Simulation summary

compound, symmetry, method, lattice parameter a [Å], b lattice parameter [Å], c-axis length [Å], β [°], measured
Sr2InNbO6, P21/c, HSE06+D3, 5.671, 5.710, 9.840, 125.27, "a = 5.733, b = 5.748 Å (X-ray powder diffraction, on the paper's own axes)"